crystal & symmetry & functional & computed minimum direct energy gap [eV] & expt. \\
\hline
InGaS3 & C2/m & DFT-PBEsol & 0.769 & InGaS3 (P61): band gap = 2.73 eV (imaging spectroscopic ellipsometry) \\